First-principles data

Na3PaPu2Te6 [C2/m] / HSE06 / computed smallest direct gap: 0.41 eV
AuErO3 [P21/m] / r2SCAN (remark: 4f levels left out) / computed smallest direct gap: 1.52 eV / computed band gap including spin-orbit coupling: 1.47 eV / computed min. direct gap (incl. SOC): 1.58 eV
Cs2Li2O4Pu [C2/m] / HSE06 / computed smallest direct gap: 3.55 eV
Y4N2S3 [Pnnm] / HSE06 / computed smallest direct gap: 2.45 eV / computed band gap including spin-orbit coupling: 2.12 eV
GaMgO4Ti [P4122] / r²SCAN+U / computed smallest direct gap: 1.62 eV
ScAlO3 perovskite [Pnma] / HSE06 / computed smallest direct gap: 6.74 eV / computed band gap including spin-orbit coupling: 6.57 eV
ZnCoP2O7 [P21/c] / HSE06 / computed smallest direct gap: 4.91 eV
Sr2UVS6 [P-1] / HSE06 / computed smallest direct gap: 1.85 eV
CeK2O4Pu [P2/m] / HSE06 / computed smallest direct gap: 2.37 eV
YAB (YAB) [R32] / GW (G₀W₀@r²SCAN) / computed smallest direct gap: 8.95 eV / Z_VBM: 0.81 / CBM quasiparticle weight Z: 0.85 / computed band gap including spin-orbit coupling: 8.91 eV / computed min. direct gap (incl. SOC): 8.94 eV [expt.: optical gap = 7.5 eV (ultraviolet transmission cutoff)]
C8H4F3NO3 [Pnma] / HSE06 / computed smallest direct gap: 3.79 eV / computed band gap including spin-orbit coupling: 3.79 eV
Zn2OF2 [Ibam] / HSE06 / computed smallest direct gap: 3.46 eV / computed band gap including spin-orbit coupling: 3.46 eV